Calculations on BaMo<sub>2</sub>O<sub>6</sub> (space group P-31m) with DFT-HSE06 yield a degree of spin polarisation around E<sub>F</sub> of 99.97 % and a maximum site-projected spin moment of 1.043 Bohr magnetons. With HISS, we obtain for MnFeNiGa (space group F-43m) a computed band gap of 0.0 eV. With DFT-r2SCAN, we obtain for a vanadium-for-Nb substitution in LiNbO<sub>2</sub> (lithium niobite) (space group P6<sub>3</sub>/mmc) (sublattice concentration 1/8) a computed largest eigenvalue gap in the neighborhood of the Fermi level of 1.462 eV and a computed HOMO-LUMO gap of 1.462 eV. With MACE-MPA-0 (machine-learned potential), we obtain for Mg<sub>4</sub>La<sub>3</sub> (space group I4/mmm) (remark: without LO-TO splitting) a highest-frequency Γ mode without LO–TO splitting of 199 1/cm. With DFT-HSE06, we obtain for the (11-20) surface of AgAuPdSn (space group P3m1) (7.7 Å film) a WF of 4.3 eV. With DFT-r2SCAN, we obtain for Au<sub>3</sub>Cu<sub>2</sub> (space group I4/mmm) a lattice constant a of 2.831 Å and a lattice parameter c of 18.92 Å. Calculations on NiZnAs (space group F-43m) with SCAN yield a density of states N(E) averaged over approximately E<sub>F</sub> ± 0.4 eV of 0.406 states/eV per atom. Calculations on the (001) surface plane of Ni<sub>4</sub>Al (space group I4/m) (3.5 Å thick film) with DFT-PBEsol yield a surface energy σ of 2.5 J/m^2. Calculations on a Ta-for-Hf substitution in MnHfF<sub>6</sub> (space group R-3) (sublattice concentration 1/4) with MS-B86bl yield a total magnetic moment per cell of 21 Bohr magnetons and a maximum site-projected spin moment of 4.648 Bohr magnetons. Calculations on the (100) surface of FePtPdNi (space group I-4m2) (7.6 Å film) with DFT-r2SCAN yield a WF of 4.8 eV. Calculations on an O-for-F substitution (site 1 of 3) in ZnVF<sub>5</sub> (space group C2/c) (dopant: O, 10%) with DFT-PBEsol yield a total magnetic moment per cell of 3 Bohr magnetons and a maximum site-projected spin moment of 1.208 Bohr magnetons. Calculations on neutral Ga on the In site in InGaAlSb<sub>3</sub> (space group Cm) (36-atom supercell, elemental reference states) with DFT (LDA) (remark: doubtful: it includes the strain energy of another functional's geometry) yield a formation energy E<sub>f</sub> of 0.1 eV. Calculations on a neutral Cr monovacancy in Ag<sub>2</sub>CrO<sub>2</sub> (space group P-3m1) (cell size N<sub>atoms</sub> = 35) with DFT-r2SCAN yield a mean outward displacement of first-shell atoms from the defect site of 0.229 Å and a maximum host-atom displacement of 0.250 Å. With r2SCAN+rVV10, we obtain for a neutral Mn-on-Sn antisite in ZnMn2SnO6 (space group R3) (40-atom cell) a total magnetic moment per cell of 35 Bohr magnetons and a maximum site-projected spin moment of 4.122 Bohr magnetons. With rev-vdW-DF2, we obtain for a neutral Bi monovacancy (site 1 of 3) in Ba<sub>2</sub>YAg<sub>3</sub>Bi<sub>4</sub> (space group P-4m2) (30-atom supercell, elemental reference states) (remark: doubtful: it includes the strain energy of another functional's geometry) a formation energy E<sub>f</sub> of 1.0 eV. With SevenNet-l3i5 (machine-learned potential), we obtain for ordered PbHf<sub>0.75</sub>Ti<sub>0.25</sub>O<sub>3</sub> (space group Pm) an arithmetic mean of the Voigt and Reuss shear moduli of 53.40 GPa, an E<sub>Hill</sub> of 139.6 GPa and a Poisson's ratio (Voigt–Reuss–Hill average) of 0.307. With rev-vdW-DF2, we obtain for the (100) surface plane of ZrSe<sub>2</sub> (zirconium diselenide) (space group Pca2<sub>1</sub>) (10.0 Å thick film) (remark: doubtful: it includes the strain energy of another functional's geometry) a surface energy σ of 0.9 J/m^2. With DFT-HSE06, we obtain for the (100) surface plane of Ti<sub>5</sub>In<sub>2</sub>Sn (space group I4/mmm) (6.2 Å thick film) a computed band gap of 0.0 eV. With BEEF-vdW, we obtain for Pt<sub>2</sub>NiAl<sub>3</sub> (space group P-4m2) a density of states N(E) averaged over approximately E<sub>F</sub> ± 0.4 eV of 0.500 states/eV per atom. With DFT-PBEsol, we obtain for Zr<sub>4</sub>InGeN<sub>2</sub> (space group P-6m2) (remark: without LO-TO splitting) a highest-frequency Γ mode without LO–TO splitting of 532 1/cm. Calculations on ordered Mg<sub>0.125</sub>Cd<sub>0.75</sub>Zn<sub>0.125</sub>S (space group P-42m) with DD-RSH-CAM yield a computed largest eigenvalue gap in the neighborhood of the Fermi level of 2.906 eV and a computed HOMO-LUMO gap of 2.906 eV. With r2SCAN+D3(BJ), we obtain for a sheet of WSSe (space group Pnnm) (1 layer) an effective mass of electrons of 0.31 m₀. With DFT-HSE06, we obtain for an Al-for-B substitution in Ta<sub>5</sub>B<sub>2</sub>Ge (space group I4/mcm) (dopant: Al, 12.5%) a density of states N(E) averaged over approximately E<sub>F</sub> ± 0.4 eV of 0.268 states/eV per atom. With r2SCAN+D3(BJ), we obtain for P substituting for Se (site 2 of 4) in In5Ga3Te4Se4 (space group P3m1) (1 in 12) (remark: doubtful: the moment doesn't fit the electron count, so bands are partly filled on this k-mesh) a total magnetic moment per cell of 0.556 Bohr magnetons and a maximum site-projected spin moment of 0.138 Bohr magnetons. Calculations on the (010) surface of Ga2AlAsTe3 (space group Cm) (6.1 Å film) with DFT-PBEsol yield a surface energy σ of 0.5 J/m^2. With DFT-HSE06, we obtain for La5RuTe4 (space group I4/m) a computed band gap of 0.0 eV. With vdW-DF-cx, we obtain for GaSO₃H (space group P-1, No. 2) a volume per atom of 12 Å³ per atom. Calculations on Te substituting for Hf in cubic Hf3N4 (space group I-43d) (1 in 24) with DFT-r2SCAN yield a substitution energy E<sub>sub</sub> of 8.8 eV. With PET-OMAD-S (machine-learned potential), we obtain for neutral Pt on the Si site (9-fold site) in Pt<sub>2</sub>NiSi<sub>4</sub> (space group R-3m) (28-atom supercell, elemental reference states) a formation energy E<sub>f</sub> of 0.7 eV. Calculations on a Br-for-O substitution in AgNCO (space group P2<sub>1</sub>/m) (sublattice concentration 1/8) with rev-vdW-DF2 (remark: doubtful: the cell isn't fully relaxed) yield a substitution energy E<sub>sub</sub> of 0.7 eV. Calculations on a slab model of the (110) surface of CaZnIn<sub>4</sub> (ca. 13 Å thick, in the ordered crystal's own setting) with DFT-r2SCAN yield a WF of 3.6 eV. With DFT-PBEsol, we obtain for CsVI<sub>3</sub> (space group P6<sub>3</sub>/mmc) (remark: not the ground state) a volume per atom of 37 Å³ per atom. When it is measured, the volume is 38.72 Å³/atom (diffraction).